* Cd3SeTe2 in I-4m2, -2.4% uniaxial strain along [100]: bond-order (force field) V/N 31.4 Å^3/atom
* hcp silver in P6₃/mmc, #194: BLYP V/N 19.2 Å^3/atom [expt.: volume = 17.81 Å³/atom (diffraction)]
* Ga₅N₂As₃ in Imm2, #44, under an applied pressure of 6 GPa: PBEsol V/N 16.4 Å^3/atom
* ZnGeO₂ in P4/nmm, #129: LDA V/N 12.7 Å^3/atom
* GeSSe in P-3m1, #164, ε_biax = +1.5% in the (0001) plane: PBE+D3(BJ) V/N 21.0 Å^3/atom
* NbZr₂O₆ in P-3m1, #164: WC V/N 10.7 Å^3/atom
* GeTiO₄ in P-3m1, #164, P-3m1 site ordering, fraction of unlike pairs = 62%: PBEsol V/N 22.6 Å^3/atom
* AuCu2 in P-3m1: EAM (force field) V/N 13.9 Å^3/atom
* YScGe in I4/mmm, #139: PBEsol V/N 22.5 Å^3/atom
* niobium phosphide in I4₁md, #109, ε_biax = -0.75% in the (100) plane: PBE V/N 15.9 Å^3/atom
* erbium niobate in Cmmm, #65: MACE-MPA-0 (machine-learned potential) V/N 13.5 Å^3/atom
* Pd2Cu3 in P4/mmm: PET-MAD-S 1.6 (machine-learned potential) V/N 12.9 Å^3/atom
* Al₂PBr in P-6m2, #187, under an applied pressure of 8 GPa: rev-vdW-DF2 V/N 21.8 Å^3/atom
* Ca3ZnF8 in Cmmm, -3.6% biaxial strain in the (100) plane: PBE V/N 14.7 Å^3/atom
* nickel monosilicide in Pmmn, #59, ε_biax = +1.2% in the (001) plane: PET-OMAD-S (machine-learned potential) V/N 11.5 Å^3/atom [expt.: unstrained NiSi (Pnma): volume = 12.10 Å³/atom (diffraction)]
* sodium bismuth sulfide in R-3m, #166: PBE V/N 24.5 Å^3/atom
* Ga2AlB2N5 in Imm2, -3.6% biaxial strain in the (001) plane: rVV10 V/N 8.7 Å^3/atom
* W₃MoO₁₂ in P4/mmm, #123, ε_biax = -2.4% in the (110) plane: SevenNet-0 (machine-learned potential) V/N 14.0 Å^3/atom
* BaSrTiSnO6 in F-43m: LDA V/N 12.5 Å^3/atom
* GeBiInTe4 in I-4m2: PBE V/N 33.1 Å^3/atom
* beta-cobalt aluminide, ε_biax = -0.5% in the (001) plane: CHGNet 0.3.0 (machine-learned potential) V/N 11.6 Å^3/atom
* niobium, under an applied pressure of 4 GPa: GFN1-xTB (tight binding) V/N 18.4 Å^3/atom [expt.: Nb (Im-3m) at ambient pressure: volume = 18.07 Å³/atom (diffraction)]
* scandium monotelluride in P6₃/mmc, #194: LDA V/N 23.5 Å^3/atom [expt.: volume = 24.71 Å³/atom (293 K, diffraction)]
* Sc₂YAl₂N₅ in R-3m, #166: PBEsol V/N 10.6 Å^3/atom